Computed values

Q: What does GGA-PBEsol give for L11 CoPt?
A: The energy of formation is 0.0 eV/atom.
Experiment gives CoPt (P4/mmm) a formation enthalpy of -25 kJ/mol (thermochemical compilation).

Q: What does HSE06@PBE give for GeSi3O8 [C2] (-2.4% strain applied along the [100] axis)?
A: The calculated smallest direct gap is 6.566 eV.

Q: What does GGA-PBEsol give for Pb3Nb2O8 [C2]?
A: The calculated band gap is 2.9 eV.
Measurements on Pb3Nb2O8 (phase not stated) find a band gap of 2.72 eV.

Q: What does CHGNet 0.3.0 (machine-learned potential) give for InGaZnO4 [R3m] (+3% uniaxial strain along [0001])?
A: The volume is 12 Å³/atom.

Task: estimate the r²SCAN result for BaAu2 [P6/mmm].
Answer: volume 28 Å³/atom
In the lab, it shows a volume of 27.44 Å³/atom (diffraction).

Q: What does rev-vdW-DF2 give for AgBiNCl [R3m] (under 1 GPa pressure)?
A: The volume is 19 Å³/atom.

Q: What does r²SCAN give for Sn2CGe [Pmm2]?
A: The density of states within about 0.2 eV of the Fermi level is 0.394 states/eV per atom and the mean Fermi velocity is 6.601 10⁵ m/s.

Q: What does GGA-PBE give for HfAs [Fm-3m]?
A: The density is 10.58 g/cm³, the mean distance to the nearest neighbour is 2.710 Å, the lattice constant a is 5.419 Å and the mean distance from the As site to its 6 nearest neighbours is 2.710 Å.

Q: What does PBE+D3 give for AgCuCl2 [P-4m2] (remark: doubtful: it relaxed to a cell whose proportions differ from the given one's by over 8%)?
A: The energy of formation is -0.4 eV/atom.

Q: What does DFT-LDA give for Ta3NbC4 [C2/m] ((001) plane strained biaxially by +1%)?
A: The calculated band gap is 0.0 eV.

Task: estimate the r²SCAN result for Sc2GeHfO7 [Cm] (+1% biaxial strain in the (001) plane).
Answer: hole mass (harmonic mean over directions) 3.167 m_e, energy relative to the unstrained cell 1.726 meV/atom and mean in-plane stress, positive in tension 2.251 GPa

Q: What does rigid-ion Morse (force field) give for GeSiO4 [F-43m]?
A: The volume is 19 Å³/atom.

Q: What does GGA-PBE give for In2GaAl4N7 [Imm2]?
A: The density is 4.921 g/cm³, the mean distance to the nearest neighbour is 1.946 Å, the lattice constant a is 3.240 Å, the lattice constant b is 22.93 Å, the lattice constant c is 4.591 Å and the mean distance from the N site to its 4 nearest neighbours is 1.998 Å.

Q: What does GGA-PBEsol give for IrNiSi4 [P4/mmm] (remark: without LO-TO splitting)?
A: The top optical phonon is 425 cm-1.

Q: What does PET-OMat-S (machine-learned potential) give for NaLiMn4S8 [F-43m]?
A: The volume is 19 Å³/atom.

Task: estimate the DFT-LDA result for MoWN2 [Pmm2].
Answer: density 13.00 g/cm³, mean distance to the nearest neighbour 2.148 Å, lattice constant a 2.828 Å, lattice constant b 2.834 Å, lattice constant c 4.907 Å and mean distance from the Mo site to its 6 nearest neighbours 2.171 Å

Task: estimate the GW (G0W0@PBE) result for zinc-blende cuprous chloride (starting from the R3m structure).
Answer: calculated smallest direct gap 1.691 eV
As measured, it has a band gap of 3.4 eV (0 K).

Task: estimate the GGA-PBE result for Nb2CSi [Pmmn] (lattice parameters set to Hf2CSi values).
Answer: calculated band gap 0.0 eV

Task: estimate the DFT-LDA result for chromium dibromide [P-3m1] (under 3 GPa pressure).
Answer: volume 22 Å³/atom

Task: estimate the GGA-PBEsol result for BaSrHgAs2 [P3m1].
Answer: elastic constant C44 23.75 GPa

Q: What does Tersoff (force field) give for wurtzite SiGe [P63mc] (-1.2% strain applied along the [11-20] axis)?
A: The volume is 21 Å³/atom.

Q: What does SevenNet-0 (machine-learned potential) give for TaNbO4 [Pmmm] (+1.2% strain applied along the [010] axis)?
A: The volume is 12 Å³/atom.

Task: estimate the PET-MAD-S 1.6 (machine-learned potential) result for ScCuS2 [P3m1] (under 1.5 GPa pressure).
Answer: volume 18 Å³/atom
As measured, ScCuS2 (P3m1) at ambient pressure has a volume of 18.40 Å³/atom (diffraction).

Task: estimate the SevenNet-l3i5 (machine-learned potential) result for Cs2Zn3N2Se [P6/mmm].
Answer: volume 28 Å³/atom

Q: What does HSE give for a free-standing 2D crystal of HfTiAs2Br2 (in-plane strain: +2%, biaxial)?
A: The calculated band gap is 2.2 eV.

Q: What does PET-OMat-S (machine-learned potential) give for a free-standing 2D crystal of Hf2ZrS4Se2 (uniaxial strain of +3.2% parallel to the shortest primitive vector, no Poisson relaxation)?
A: The energy relative to the unstrained cell is 8.596 meV/atom and the uniaxial stress, positive in tension is 2.121 N/m.

Q: What does r²SCAN give for a free-standing 2D crystal of platinum diselenide?
A: The lowest optical phonon at the zone centre (negative if imaginary) is 177.9 cm⁻¹.

Q: What does PBE+U give for MnHgO2 [P63/mmc]?
A: The volume is 15 Å³/atom.

Task: estimate the PBE+D3(BJ) result for ZrPtP2Cl2 [Pm] (+1% strain applied along the [100] axis).
Answer: longest distance from P to its first shell of neighbours 2.739 Å and mean transverse strain -0.517 %

Task: estimate the DFT-LDA result for Ge2AsScO5 [P3m1] (lattice parameters set to Ge2SbScO5 values).
Answer: density of states within about 0.2 eV of the Fermi level 0.292 states/eV per atom

Q: What does PW91 give for Hf2Ti3N5 [R-3m] ((0001) plane strained biaxially by +2%)?
A: The density of states within about 0.2 eV of the Fermi level is 0.403 states/eV per atom.

Q: What does PET-OMat-S (machine-learned potential) give for InC6 [P6/mmm]?
A: The elastic constant C44 is 4.34 GPa.